{"compound": "Hf2V2Si3Ge", "space_group": "Pm, No. 6", "system": "+1.6% biaxial strain in the (001) plane", "method": "SevenNet-0 (machine-learned potential)", "average volume per atom [Å^3/atom]": 15.6}
{"compound": "titanium aluminum ruthenium oxide (Ti2AlRuO6)", "space_group": "R3, No. 146", "method": "rSCAN", "remark": "doubtful: the average over energy may be far from the value at the Fermi level itself, and can even change the other way", "average DOS within approximately ±0.2 eV of the Fermi level [states/eV per atom]": 0.438}
{"compound": "CoAl3 intermetallic", "space_group": "R-3m, No. 166", "method": "EAM (force field)", "remark": "doubtful: it relaxed to a cell whose proportions differ from the given one's by over 8%", "arithmetic mean of the Voigt and Reuss shear moduli [GPa]": 38.98, "E_VRH [GPa]": 101.5, "elastic constant C11 [GPa]": 155.1, "elastic constant C12 [GPa]": 67.41, "elastic constant C13 [GPa]": 53.94, "elastic constant C33 [GPa]": 120.8}
{"compound": "copper oxide (Cu2O)", "space_group": "Pn-3m, No. 224", "system": "+2.4% biaxial strain in the (111) plane", "method": "optB88-vdW", "strain energy [meV atom⁻¹]": 0.473, "average in-plane normal stress (+ tensile, − compressive) [GPa]": 0.023}
{"compound": "copper aluminum fluoride (CuAlF4)", "space_group": "Cmmm, No. 65", "system": "at 1 GPa", "method": "PBEsol", "a [Å]": 6.771, "b-axis length [Å]": 7.360, "unit cell dimension c [Å]": 2.835, "D_calc [g cm⁻³]": 3.914, "mean nearest-neighbour distance [Å]": 1.867}
{"compound": "rock-salt LiCl", "space_group": "Fm-3m", "system": "-2% biaxial strain in the (110) plane", "method": "PBEsol", "ε(0)": 10.4, "experimental value": "unstrained LiCl (Fm-3m): static permittivity = 11.95"}
{"compound": "indium scandium aluminum oxide (InSc2AlO6)", "space_group": "R3, No. 146", "system": "+0.5% biaxial strain in the (0001) plane", "method": "PBEsol", "effective mass of electrons [m0]": 0.45}
{"compound": "CoAgCu4", "space_group": "Cm", "method": "PBEsol", "average DOS within approximately ±0.2 eV of the Fermi level [states/eV per atom]": 0.891, "spin polarization near the Fermi level [%]": -65.61, "highest spin moment of any atom [μB]": 1.463}
{"compound": "lithium cobalt chloride (Li2CoCl4)", "space_group": "Cmmm, No. 65", "system": "+1.6% uniaxial strain along [100]", "method": "PBEsol", "a [Å]": 7.269, "D_calc [g cm⁻³]": 2.761, "mean nearest-neighbour distance [Å]": 2.433, "average strain perpendicular to the loading direction [%]": -0.310, "experimental value": "Li2CoCl4 (low temperature orthorhombic, Cmmm): a = 7.139, b = 10.19, c = 3.594 Å (3.5 K, neutron powder diffraction, on the paper's own axes)"}
{"compound": "Sn2GeSiO8", "space_group": "Cmmm, No. 65", "system": "-1.5% biaxial strain in the (010) plane, other dimensions held", "method": "rigid-ion Morse (force field)", "strain energy [meV atom⁻¹]": 10.78, "average in-plane normal stress (+ tensile, − compressive) [GPa]": -11.55}
{"compound": "Mg10SSe8Te", "space_group": "Cm, No. 8", "method": "PET-MAD-S 1.6 (machine-learned potential)", "bulk modulus K [GPa]": 47}
{"compound": "MgZnBr4", "space_group": "Cmmm", "method": "B3LYP", "calculated minimum vertical band gap [eV]": 3.693}
{"compound": "lead zirconium titanium oxide (Pb2ZrTiO6)", "space_group": "P4mm, No. 99", "system": "-1% uniaxial strain along [110]", "method": "PBE", "strain energy [meV atom⁻¹]": 0.346, "applied uniaxial stress (σ > 0 for tension) [GPa]": -0.989}
{"compound": "γ-P3N5", "space_group": "Imm2", "system": "-1.2% biaxial strain in the (001) plane", "method": "PBEsol", "average volume per atom [Å^3/atom]": 9.1, "experimental value": "unstrained P3N5 (Imm2): volume = 9.25 Å³/atom (diffraction)"}
{"compound": "chalcopyrite MgSiP2", "space_group": "I-42d", "method": "r²SCAN", "calculated E_gap [eV]": 1.65, "experimental value": "band gap = 2.03 eV (chalcopyrite)"}
{"compound": "IrNi5Cu2Al8 intermetallic", "space_group": "Cmmm, No. 65", "system": "+2% biaxial strain in the (001) plane, other dimensions held", "method": "r²SCAN", "average DOS within approximately ±0.4 eV of the Fermi level [states/eV per atom]": 0.359, "strain energy [meV atom⁻¹]": 12.03, "average in-plane normal stress (+ tensile, − compressive) [GPa]": 7.488}